First-principles data

crystal  symmetry  case  measured  method  remark  result
Cu2MgSiSe3S  Cm  As on Se's site  -  the study of a defect (r2SCAN, against HSE06's band edges, with one trapped carrier's self-interaction removed)  -  defect formation energy for a midgap Fermi level, minimized over the allowed atomic chemical potentials 0.80 eV
Sr$_{7}$SnNb$_{16}$O$_{32}$  Cm, monoclinic  -  -  r2SCANh  -  calculated E$_{gap}$ with SO coupling 1.00 eV; density ρ 6.08 g/cm^3; E$_{hull}$ (compound itself excluded from the hull) 36 meV per atom
W5Si3  I4/mcm  (100) surface  -  r²SCAN  -  E$_{surf}$ 2.5 J m-2
(1 0 $\bar{1}$) TiTe$_{3}$ surface  P2$_{1}$/m, monoclinic  -  -  r2SCAN+rVV10  -  workfunction 4.6 eV
Bi3AuSe2  I4/mmm  no spin  -  r2SCAN+rVV10  -  density ρ 9.85 g/cm^3; atomization energy per atom 2.98 eV/atom; DOS at the Fermi level 0.467 per eV per atom
Zr$_{5}$Sb$_{3}$Se  P6$_{3}$/mcm, hexagonal  -  -  r2SCAN+rVV10  -  crystal elongation from the Wulff construction 1; ECS flatness 1.326; fraction of the Wulff shape covered by the predominant {hkl} family 47 %; area-weighted mean surface energy from the Wulff construction 1.23 J m-2; formation energy E$_{f}$ of 5 nm NPs -0.783 eV/atom; equilibrium morphology sphericity 0.95
SbB3O6  C2  -  -  r2SCAN+rVV10  -  formation energy -2.3 eV/atom
PdZn7Ge8As12P4  P1  -  -  r²SCAN  -  volume 22 Å³/atom
(1 0 3) ThFeAsN surface  P4/nmm, tetragonal  -  -  r²SCAN  may be polar  E$_{surf}$ 1.1 J m-2
Y$_{6}$Bi$_{17}$TcO$_{36}$  P1, triclinic  -  -  HSE  -  calculated E$_{g}$^dir 2.79 eV
Na$_{3}$Sr$_{3}$GaP$_{4}$  P6$_{3}$mc, hexagonal  -  -  an optimally tuned hybrid with spin-orbit coupling  -  calculated band gap 1.7 eV
CaCO$_{3}$  P$\bar{1}$, triclinic  -  volume = 11.35 Å³/atom (293 K, diffraction)  HSE  -  volume 12 Å³/atom
NiB  Cmcm  (111) surface  -  r²SCAN  on (111), next to B and Ni  NH$_{3}$ dissociated-state energy with the fragments next to each other (r2SCAN meta-GGA) -1.31 eV
(01$\bar{1}$2) Fe$_{2}$Co$_{3}$Si surface  P$\bar{3}$m1, trigonal  slab: large  -  r²SCAN  -  energy of oxygen adsorption with the regularized-restored SCAN (r²SCAN) functional -0.893 eV
HgCdTeSe  R3m  -  -  r2SCAN+rVV10  -  net magnetic moment μ 0.0 μB per atom
(2 0 1) Ta$_{7}$Mo$_{5}$ surface  Cmmm, orthorhombic  -  -  r²SCAN  -  workfunction 4.7 eV
wurtzite BP  -  Sn$_{\mathrm{B}}$  -  a hydrogen-like model (on r2SCAN's band mass)  a hydrogen-like estimate  E$_{C}$ − E$_{D}$ (HSE06) 0.06 eV; HSE06 energy separation between the deepest defect level and the nearest band edge 0.06 eV
AgCuHgSnTe$_{4}$  I$\bar{4}$, tetragonal  -  -  HSE  -  formation energy -0.3 eV/atom
8H-ZnS  P6$_{3}$mc, hexagonal  -  band gap = 3.83 eV (8H)  HSE  -  calculated band gap 3.4 eV
CaC12  P6/mmm  -  -  r2SCAN+rVV10  -  net magnetic moment μ 0.0 μB per atom
(1 1 0) Nb$_{5}$Ga$_{13}$ surface  Cmmm, orthorhombic  -  -  r²SCAN  -  E$_{surf}$ 1.8 J m-2
K2Pd2Sn  P-3m1  -  -  r²SCAN  -  volume 37 Å³/atom
InCrO$_{3}$  R3c, rhombohedral  -  -  r2SCAN+rVV10  -  bulk modulus B$_{0}$ 200 GPa
LiNbWO$_{6}$  R3, rhombohedral  -  -  r²SCAN  -  net magnetic moment μ 0.0 μB per atom
Y$_{3}$CuGeSe$_{7}$  P6$_{3}$, hexagonal  -  -  r²SCAN  -  calculated E$_{g}$^dir 1.48 eV
NiSbS$_{3}$  C2/m, monoclinic  -  -  HSE  -  calculated band gap 0.7 eV
monoclinic KErW$_{2}$O$_{8}$  -  -  -  r²SCAN  -  bulk modulus B$_{0}$ 107 GPa
MnNi$_{6}$Zn  Fm$\bar{3}$m, cubic  -  -  r²SCAN  -  volume 11 Å³/atom
BeTe  F-43m  -  smallest direct gap = 4.1 eV (298 K)  evGW0 from r2SCAN  -  minimum direct band gap (evGW0) 5.18 eV
SrZrSe$_{3}$  Pnma, orthorhombic  Vac$_{\mathrm{Zr}}^{0}$, Zr-rich growth conditions  -  r2SCAN+rVV10  -  E$_{form}$ 6.6 eV
(10$\bar{1}$0) TmZr$_{5}$ surface  P$\bar{6}$2m, hexagonal  -  -  RPBE  -  energy of hydrogen adsorption with the revised Perdew–Burke–Ernzerhof (RPBE) functional -0.75 eV; ΔE$_{ads}$(OH) at the RPBE level -1.742 eV; energy of adsorption of H minus that of OH using the Hammer–Hansen–Nørskov revised PBE (RPBE) functional 0.99 eV
La$_{3}$LuSe$_{6}$  Pnnm, orthorhombic  -  -  r²SCAN  -  formation energy -2.3 eV/atom